Calculated properties

A15 Cr3Rh, [110]–[001] shear strain: +4.5% by r²SCAN => average nearest-neighbor distance 2.358 Å, d_min(Rh–first shell) 2.550 Å, maximum distance from Rh to its first-shell neighbors 2.586 Å
cubic caesium silver bismuth bromide, +2% equibiaxial strain in (111) by GGA-PBEsol => lattice constant a 11.25 Å, mass density 4.958 g/cc, average nearest-neighbor distance 3.010 Å, d_min(Br–first shell) 2.774 Å, maximum distance from Br to its first-shell neighbors 2.852 Å, strain perpendicular to the (111) plane -2.336 % [observed: unstrained Cs2AgBiBr6 (cubic double perovskite, Fm-3m): a = 11.278 Å (300 K, neutron powder diffraction)]
MoCoNi2Si5 [Imm2] by r²SCAN => formation enthalpy -0.29 eV per atom
lead hydride PbH4 [C2/c], 2 GPa by evGW@r2SCAN => calculated energy band gap 6.48 eV
Sn3Cd3Se5Te [P3m1] by MACE-MPA-0 (machine-learned potential) => compression modulus 47 GPa
manganese gallium vanadium selenide Mn3GaVSe8 [R3m], +0.5% equibiaxial strain in (0001) by PBEsol+DMFT => max. long-lived d moment (PM state) 2.429 μ_B, largest instantaneous d-electron local moment 2.856 μ_B
CdI2-type SiS2 [P-3m1], at 8 GPa by HSE06+D3 => V/N 15.6 Å^3/atom [observed: SiS2 (I-42d) at ambient pressure: volume 21.34 Å³/atom (diffraction)]
InGa2 intermetallic [I4/mmm] by HSE => formation enthalpy 0.06 eV per atom
In4GeS3 [I4/mmm], at 2 GPa by r²SCAN => lattice constant a 5.570 Å, lattice constant c 11.10 Å, mass density 6.056 g/cc, average nearest-neighbor distance 2.767 Å, d_min(S–first shell) 2.775 Å, maximum distance from S to its first-shell neighbors 2.801 Å
hafnium molybdenum nitride HfMo2N2 [Immm] by GGA-PBEsol => frequency of the lowest Γ-point optical mode (negative values denote imaginary frequencies) -47.61 cm-1
vanadium tantalum molybdenum carbide V2Ta3Mo2C7 [R3m] by GGA-PBEsol => D(E) averaged from about 0.4 eV below to about 0.4 eV above E_F 0.487 states/eV per atom
Mg3Sn3Se2Te4 [C2/m] by PET-MAD-S 1.6 (machine-learned potential) => compression modulus 38 GPa
strontium iron iridium germanide Sr2FeIr4Ge3 [P-4m2], -1.5% [110] uniaxial strain by GGA-PBEsol => magnetic moment per atom 0.31 μB per atom
Mg4Pd3Zn [R-3m] by optPBE-vdW => D(E) averaged from about 0.2 eV below to about 0.2 eV above E_F 0.350 states/eV per atom
CuAuBiSn2 intermetallic [P3m1] by HISS => frequency of the lowest Γ-point optical mode (negative values denote imaginary frequencies) 47.56 cm-1
C6H22F4N2Sn [P-1] by HSE06+D3(BJ) => calculated direct gap E_g,dir 6.540 eV
C13H9NSe [P212121] by HISS => calculated direct gap E_g,dir 3.476 eV
Bi3S3O2 [I4/mmm], 2 GPa by evGW@r2SCAN => calculated direct gap E_g,dir 0.767 eV
BaVNiP2 [I-4m2] by MACE-MPA-0 (machine-learned potential) => elastic modulus C44 42.35 GPa, polycrystalline Poisson's ratio ν (Hill average) 0.264, polycrystalline longitudinal elastic wave velocity v_l 5.039 km s⁻¹, transverse elastic wave velocity in the polycrystal 2.853 km s⁻¹, elastic-constant Debye temperature T_D 350.2 K
Al6BP7 [R3m] by HSE (remark: doubtful: it includes the strain energy of another functional's geometry) => formation enthalpy -0.56 eV per atom
BiAsSe2Te [R-3m] by rev-vdW-DF2 => V/N 27.6 Å^3/atom
manganese lead oxide MnPb3O8 [R-3m] by r2SCAN+rVV10 => calculated energy band gap 0.39 eV
AlGa5N5As [P3m1], 6 GPa by r²SCAN => calculated energy band gap 0.00 eV
Zr4O2SbS [P-6m2] by SevenNet-l3i5 (machine-learned potential) (remark: doubtful: it relaxed to a cell whose proportions differ from the given one's by over 8%) => formation enthalpy -1.64 eV per atom
BaEuCu2Se2F2 [P4mm], -2% biaxial strain in the (001) plane by GGA-PBEsol => largest atomic spin magnetic moment 6.617 μ_B, strain energy 4.751 meV atom⁻¹, mean in-plane normal stress in the tension-positive convention -2.004 GPa
MnCu2TeO6 [R3] by GGA-PBEsol => formation enthalpy -0.99 eV per atom
InGeSb [Cm] by GGA-PBEsol => V/N 24.0 Å^3/atom
cubic ScPb2TaO6 [Fm-3m] by PET-MAD-S 1.6 (machine-learned potential) => V/N 13.4 Å^3/atom
cesium potassium sulfide CsK3S2 [Ibam] by vdW-DF-C09 (remark: doubtful: it includes the strain energy of another functional's geometry) => formation enthalpy -1.32 eV per atom
Cu8Pb [I4/mmm] by DFT-LDA (remark: doubtful: it includes the strain energy of another functional's geometry) => formation enthalpy 0.18 eV per atom
Pb3ZrTi2O9 [Cm] by DFT-LDA => calculated direct gap E_g,dir 2.534 eV
Ba2BiO3F [P4/nmm] by HSE => formation enthalpy -2.38 eV per atom